Within r²SCAN, orthorhombic CoGdSi2 (space group Cmcm) is found to have a shear modulus of 67 GPa and a Young's modulus of 172 GPa. Within r²SCAN, Y3Sc2Al5B20 (space group Cmmm) is found to have a shear modulus of 158 GPa and a Young's modulus of 369 GPa. Within r²SCAN, orthorhombic Al3CuRh4 (space group Pmmm) is found to have a shear modulus of 102 GPa and a Young's modulus of 264 GPa. BaO (space group P63/mmc) was studied in r²SCAN, where its shear modulus equals 15 GPa and its Young's modulus equals 41 GPa. In the lab, BaO (Fm-3m) shows a shear modulus of 35.4 GPa. tetragonal NaKS (space group P4/nmm) was studied in r²SCAN, where its shear modulus equals 14.4 GPa and its Young's modulus equals 36 GPa. Within r2SCAN+rVV10, orthorhombic AuRbAs2 (space group Cmce) is found to have a shear modulus of 14.2 GPa and a Young's modulus of 36.5 GPa. orthorhombic Be3V2Si (space group Cmcm) was studied in r²SCAN, where its shear modulus equals 178 GPa and its Young's modulus equals 404 GPa. Within r²SCAN, orthorhombic FeNbP (space group Pnma) is found to have a shear modulus of 150.3 GPa and a Young's modulus of 379 GPa. tetragonal MnSrGe (space group P4/nmm) was studied in r²SCAN, where its shear modulus equals 36 GPa and its Young's modulus equals 86 GPa. Within r2SCAN+rVV10, epsilon-ferric oxyhydroxide is found to have a shear modulus of 89 GPa and a Young's modulus of 221 GPa. Rb2Pd3Se4 (space group Fddd) was studied in r2SCAN+rVV10, where its shear modulus equals 11 GPa and its Young's modulus equals 29 GPa. trigonal Li2NaF3 (space group P-3m1) was studied in r²SCAN, where its shear modulus equals 42.3 GPa and its Young's modulus equals 105 GPa. orthorhombic Cu3Gd (space group Cmcm) was studied in GGA-PBE, where its shear modulus equals 30.5 GPa and its Young's modulus equals 82 GPa. Within GGA-PBE, SbBO4 (space group I41/amd) is found to have a shear modulus of 111 GPa and a Young's modulus of 280 GPa. half-Heusler SnPtTi (space group F-43m) was studied in GGA-PBE, where its shear modulus equals 56 GPa and its Young's modulus equals 148 GPa. SrB2O4 (space group C2) was studied in r2SCAN+rVV10, where its shear modulus equals 39 GPa and its Young's modulus equals 101 GPa. Within r²SCAN, tetragonal CdRuSc2 (space group P4/mmm) is found to have a shear modulus of 43 GPa and a Young's modulus of 113 GPa. Within r²SCAN, tetragonal BeCo2Fe (space group P4/mmm) is found to have a shear modulus of 113 GPa and a Young's modulus of 281 GPa. cubic Ru2NpSi (space group Fm-3m) was studied in r²SCAN, where its shear modulus equals 32.8 GPa and its Young's modulus equals 93 GPa. YScNiSi2 (space group C2/m) was studied in r²SCAN, where its shear modulus equals 74.2 GPa and its Young's modulus equals 182 GPa. Within r²SCAN, orthorhombic RhMnGe (space group Pnma) is found to have a shear modulus of 55 GPa and a Young's modulus of 146 GPa. Within r2SCAN+rVV10, hexagonal DyAlO3 (dysprosium aluminate) (space group P6_3cm) is found to have a shear modulus of 94 GPa and a Young's modulus of 243 GPa. Within r2SCAN+rVV10, monoclinic Sc2HgSe4 (space group P2/m) is found to have a shear modulus of 21 GPa and a Young's modulus of 52 GPa. Within r²SCAN, hexagonal Pt3Ni3GeSi2 (space group P-62m) (no spin) is found to have a shear modulus of 56 GPa and a Young's modulus of 156 GPa. HfRuPt2 (space group P4/mmm) was studied in r²SCAN, where its shear modulus equals 142.4 GPa. Within r2SCAN+rVV10, orthorhombic Re3SiAs6 (space group Fmm2) is found to have a shear modulus of 125 GPa and a Young's modulus of 306 GPa. PbO2 (space group R-3m) was studied in r2SCAN+rVV10, where its shear modulus equals 36 GPa and its Young's modulus equals 95 GPa. Within r²SCAN, tetragonal Cd2Li2Se3 (space group P4_2/nmc) is found to have a shear modulus of 18 GPa and a Young's modulus of 47 GPa. cubic PdMnCs2F6 (space group Fm-3m) was studied in r²SCAN, where its shear modulus equals 33 GPa and its Young's modulus equals 85 GPa. Within r²SCAN, tetragonal Cu3PS4 (copper thiophosphate) (space group I-42m) is found to have a shear modulus of 37.5 GPa and a Young's modulus of 98.5 GPa. Within GGA-PBE, hexagonal FeNbAs (space group P-62m) is found to have a shear modulus of 79 GPa and a Young's modulus of 208 GPa. rhombohedral Os4GeSi3 (space group R3) was studied in r2SCAN+rVV10, where its shear modulus equals 86 GPa and its Young's modulus equals 228 GPa.